{"compound": "rhombohedral K3Au3Sb2", "space_group": "R-3m, #166", "system": "neutral K vacancy defect (Vac_K) (14-fold site), 32-atom supercell, referenced to the pure elements", "method": "PBE+D3(BJ)", "remark": "doubtful: it includes the strain energy of another functional's geometry", "E_form [eV]": 2.05}
{"compound": "t-hafnium dioxide", "method": "PBE", "highest phonon frequency at q = 0 for the cell used in the calculation [cm-1]": 703.9}
{"compound": "rock-salt silver monochloride", "space_group": "Fm-3m, #225", "method": "PBEsol", "V/N [Å³ per atom]": 20.2, "expt.": "volume 21.33 Å³/atom (diffraction)"}
{"compound": "MoNbAs2", "space_group": "P-3m1", "system": "(10-10) surface, 8.6 Å film", "method": "PBE", "E_vac − EF [eV]": 4.54}